As measured, MoS2 (R3m) has a bulk modulus of 49 GPa (3-layer polytype, powder, 300 K, synchrotron X-ray diffraction). At the r2SCAN+rVV10 level, 3R-MoS2 (R3m) shows a bulk modulus of 58 GPa. At the DFT-r2SCAN level, Sr2PtSb2 (Cmc21) shows a bulk modulus of 49 GPa. At the DFT-r2SCAN level, MoSi$_2$N$_4$ (P6$_3$/mmc, #194) shows a bulk modulus of 109 GPa. At the DFT-r2SCAN level, Ba$_3$Zn$_2$Ge$_4$ (P$\bar{6}$2m, #189) shows a bulk modulus of 47 GPa. At the r2SCAN+U level, Cs$_2$CdCoO$_4$ (I$\bar{4}$, #82) shows a bulk modulus of 49 GPa. According to DFT-PBEsol, TiCoB (Cmcm) has a bulk modulus of 220 GPa. At the DFT-r2SCAN level, CdIn (Cmcm, #63) shows a bulk modulus of 46 GPa. According to r2SCAN+U, BaUO4 (Pbcm) has a bulk modulus of 100 GPa. At the r2SCAN+rVV10 level, InGeSe3 (R-3) shows a bulk modulus of 32 GPa. At the DFT-r2SCAN level, Co$_7$Ni$_8$Ga (Cmmm, #65) shows a bulk modulus of 213 GPa. At the DFT-r2SCAN level, KNaHF (R3m, #160) shows a bulk modulus of 28 GPa. According to DFT-r2SCAN, Mn$_3$Co$_3$Ge$_2$Si (P$\bar{6}$2m, #189) has a bulk modulus of 154 GPa.